We ran r2SCAN meta-GGA on InBiS2 (100) [P21/m] and found that its vacuum work function is 4.73 eV. We ran r2SCAN meta-GGA on Ga2TaTi3N2 [P3m1] and found that its γ at τ_max is 11 % and its τ_ideal on (001) along [100] is 11.86 GPa. When MgBeTe2 [I-42d] is calculated with diffusion Monte Carlo on cohesion (with LDA's fixed nodes, against r2SCAN), the DMC correction to E_coh is -0.06 eV per atom. When SnNiTm (100) [Pnma] (non-spin-polarized) is calculated with r2SCAN+rVV10, the surface energy is 1.66 J/m2. When Ge5Se4S [R3m] is calculated with r2SCAN+rVV10, the G-modulus is 27 GPa and the elastic modulus is 66 GPa. We ran r2SCAN+rVV10 on BaGe2O5 [Cmce] and found that its total magnetic moment per atom is 0.00 μB/atom. When Nb4N5 [I4/m] is calculated with r2SCAN meta-GGA, the volume is 11.2 Å³ per atom. Measurements on it find a volume of 11.28 Å³/atom (diffraction). When WY2O6 [P42/mnm] is calculated with r2SCAN meta-GGA, the total magnetic moment per atom is 0.00 μB/atom. When AlMg2AgSe4 [Pmn21] is calculated with r2SCAN+rVV10, the calculated band-gap energy is 2.55 eV. We ran r2SCAN+rVV10 on BeLi2I4 (100) [I-42m] and found that its surface energy is 0.23 J/m2. When SeI3 (40-1) [C2/m] is calculated with r2SCAN+rVV10, the surface energy is 0.19 J/m2. We ran r2SCAN+rVV10 on ZnHg2S3 [Cmc21] and found that its G-modulus is 19 GPa and its elastic modulus is 52 GPa. When HfYN2 (10-14) [R-3m] is calculated with r2SCAN meta-GGA, the surface energy is 1.41 J/m2. We ran r2SCAN+rVV10 on Sc5SiTe5 (010) [C2/m] and found that its vacuum work function is 4.08 eV. When MnB4 (101) [Pnnm] is calculated with r2SCAN meta-GGA, the surface energy is 2.06 J/m2. We ran r2SCAN+U on CrTiSbO6 [P42nm] and found that its total magnetic moment per atom is 0.00 μB/atom.